Task: estimate the PBE result for chalcopyrite MgSiN2 (space group I-42d).
Answer: hole mass (harmonic mean over directions) 1.458 m_e

Q: What does PET-MAD-S 1.6 (machine-learned potential) give for GeIn2S2Te2 (space group I-4m2)?
A: The volume is 26.8 Å³/atom.

Task: estimate the rev-vdW-DF2 result for rhombohedral Si₇C₆Ge (space group R3m) (external pressure of 4 GPa).
Answer: lattice constant a 3.047 Å, lattice constant c 61.08 Å, density 3.462 g/cm³, mean distance to the nearest neighbour 1.916 Å, shortest distance from Ge to its first shell of neighbours 2.481 Å and longest distance from Ge to its first shell of neighbours 2.481 Å

Task: estimate the PBEsol result for rhombohedral BaTiO3 (space group R3m).
Answer: energy relative to the P4mm structure -1.36 meV/atom

Q: What does MACE-MPA-0 (machine-learned potential) give for rhombohedral B₆N₅As (space group R32) (remark: doubtful: it includes the strain energy of another functional's geometry)?
A: The energy of formation is -0.67 eV/atom.

Task: estimate the PBEsol result for rhombohedral Sc₃In₂N₅ (space group R3̄m) (external pressure of 8 GPa).
Answer: mean electron mass 0.60 m_e

Q: What does PBEsol give for antifluorite Be₂C?
A: The lattice constant a is 4.316 Å, the density is 2.482 g/cm³, the mean distance to the nearest neighbour is 1.869 Å, the shortest distance from Be to its first shell of neighbours is 1.869 Å and the longest distance from Be to its first shell of neighbours is 1.869 Å.
In experiments on it, a = 4.342 Å (fluorite type) and the density is 2.43 g/cm³ (antifluorite).

Task: estimate the PBEsol result for hexagonal Sc₂GaAlO₆ (space group P6̄m2).
Answer: lattice constant a 3.251 Å, lattice constant c 11.59 Å, density 4.426 g/cm³ and mean distance to the nearest neighbour 1.935 Å

Task: estimate the PBE result for wurtzite AlN (-1.6% (101̄0) biaxial strain).
Answer: hole mass (harmonic mean over directions) 0.662 m_e, energy relative to the unstrained cell 6.874 meV/atom and mean in-plane stress, positive in tension -6.465 GPa

Task: estimate the PBEsol result for hexagonal La₂MoN₂O₂ (space group P6̄m2) (external pressure of 6 GPa).
Answer: change in volume -3.395 %

Task: estimate the PBE+D3(BJ) result for tetragonal Al₂NP (space group P4̄m2) (constrained to the Ga₂NP lattice).
Answer: elastic constant C44 87.38 GPa, Poisson's ratio (Hill average) 0.219, longitudinal speed of sound in a polycrystal 8.296 km/s, transverse speed of sound in a polycrystal 4.978 km/s and elastic Debye temperature 655.1 K

Task: estimate the PBE result for Y2Sc3N5 (space group C2/m) (+1.2% shear strain between [001] and [010]).
Answer: mean distance to the nearest neighbour 2.262 Å, shortest distance from Y to its first shell of neighbours 2.335 Å and longest distance from Y to its first shell of neighbours 2.451 Å

Task: estimate the revPBE result for tetragonal Hf₂Au (space group I4/mmm) (+3% (001) biaxial strain).
Answer: lowest optical phonon at the zone centre (negative if imaginary) 81.55 cm⁻¹

Q: What does LDA give for 1T-HfS₂?
A: The lowest optical phonon at the zone centre (negative if imaginary) is 153.8 cm⁻¹.

Q: What does r2SCAN give for TiMoN (space group I-4m2)?
A: The density of states within about 0.2 eV of the Fermi level is 0.469 states/eV per atom.

Task: estimate the PBEsol result for Nb2AlC MAX phase (space group P63/mmc).
Answer: volume 14.4 Å³/atom

Q: What does MACE-MPA-0 (machine-learned potential) give for BaPbFeBiO6 (space group F-43m) (remark: without LO-TO splitting)?
A: The top optical phonon is 618 cm-1.

Task: estimate the HSE03 result for monoclinic MnPS₃ (space group C2/m) (+1% (001) biaxial strain).
Answer: calculated smallest direct gap 2.622 eV and largest spin moment on one atom 4.462 μB
Experimentally, unstrained MnPS3 (monoclinic layered, antiferromagnetic, C2/m) has an ordered moment of 4.43 μB (for Mn, neutron powder diffraction). Experimentally, unstrained MnPS3 (monoclinic, C2/m) has a band gap of 3.0 eV.

Task: estimate the PBE result for rock-salt ScN (remark: without LO-TO splitting).
Answer: top optical phonon 283 cm-1
In experiments on ScN (Fm-3m), the highest zone-centre phonon is 340.7 cm⁻¹ (film, spectroscopic ellipsometry).

Task: estimate the r2SCAN result for Heusler TiCo₂Sn.
Answer: volume 13.9 Å³/atom
When it is measured, the volume is 14.02 Å³/atom (diffraction).

Q: What does EAM (force field) give for rhombohedral CoPtNi₂ (space group R3̄m)?
A: The shear modulus (Hill average) is 59.50 GPa, the Young's modulus (Hill average) is 161.0 GPa, the elastic constant C11 is 282.6 GPa, the elastic constant C12 is 147.5 GPa, the elastic constant C13 is 124.2 GPa and the elastic constant C33 is 286.7 GPa.

Q: What does LDA give for monoclinic In₄Al₂B₂Sb₃As₅ (space group Pm)?
A: The energy of formation is 0.02 eV/atom.

Q: What does PBEsol give for cubic pyrochlore Bi₂Ti₂O₇?
A: The energy of formation is -2.31 eV/atom.

Q: What does MACE-MPA-0 (machine-learned potential) give for SnPb5C4Ge2 (space group P3m1)?
A: The volume is 22.0 Å³/atom.

Task: estimate the PBE result for NiZn3 (space group Pm-3m) (on the lattice of NiPt3).
Answer: net moment 0.00 μB/atom

Q: What does PBE give for orthorhombic HfZrNb₂O₈ (space group C222) (remark: doubtful)?
A: The density of states within about 0.4 eV of the Fermi level is 0.524 states/eV per atom.

Task: estimate the PBEsol result for trigonal Cd₃S₂Se (space group P31m).
Answer: volume 25.9 Å³/atom

Task: estimate the bond-order (force field) result for Cd2SeTe (space group P3m1) (+2.4% biaxial strain in the (0001) plane).
Answer: energy relative to the unstrained cell 9.122 meV/atom and mean in-plane stress, positive in tension 1.911 GPa

Task: estimate the PBEsol result for rhombohedral NaLiTa₂Se₆ (space group R32).
Answer: calculated band gap 0.00 eV

Q: What does optB88-vdW give for Fe2Co2N (space group P4/mmm) (at 10 GPa)?
A: The density of states within about 0.2 eV of the Fermi level is 1.014 states/eV per atom, the spin polarisation near the Fermi level is -19.55 % and the largest spin moment on one atom is 2.142 μB.

Q: What does PBEsol give for Al4PAs3 (space group P-4m2)?
A: The volume is 22.3 Å³/atom.

Task: estimate the HSE06@PBE result for Ga4AlAs3Sb2 (space group Cm) (-0.8% biaxial strain in the (001) plane).
Answer: calculated smallest direct gap 0.690 eV